Calculated properties

- cubic intermetallic CuAg$_{7}$ (space group Fm$\bar{3}$m), ε$_{biax}$ = +1% in the (100) plane: DFT-PBEsol theoretical band-gap energy 0.00 eV
- orthorhombic As$_{2}$BGa$_{2}$P (space group Imm2), ε$_{biax}$ = +1% in the (001) plane: evGW0@r2SCAN theoretical band-gap energy 1.07 eV
- MnSi (space group Pm-3m): MS2 atomic volume 10.6 A^3/atom [experiment: MnSi (P213): volume = 11.82 Å³/atom (diffraction)]
- Pt7Sb (space group Fm-3m): DFT-PBEsol mean density of states in a window of roughly ±0.2 eV centred on E$_{F}$ 1.099 states/eV per atom
- cubic intermetallic HfMnCoSn (space group F$\bar{4}$3m), keeping the TiMnCoSn lattice: r2SCAN+SOC (remark: doubtful: the run may have ended in a false, metastable or unconverged electronic or spin state) mean density of states in a window of roughly ±0.2 eV centred on E$_{F}$ 1.405 states/eV per atom, largest on-site spin moment 2.744 μB, largest single-atom μ$_{orb}$ (magnitude) 0.078 μB
- triclinic C$_{20}$H$_{10}$Br$_{8}$O$_{4}$ (space group P$\bar{1}$): rVV10 (remark: without LO-TO splitting) highest optical phonon frequency at Γ 3124 cm⁻¹
- trigonal CaK$_{2}$Se$_{2}$ (calcium potassium selenide) (space group P$\bar{3}$m1), ε$_{biax}$ = +0.8% in the (10$\bar{1}$0) plane: DFT-PBEsol atomic volume 30.8 A^3/atom
- cubic intermetallic PtIr$_{3}$Al$_{4}$ (space group Im$\bar{3}$m): HISS theoretical band-gap energy 0.00 eV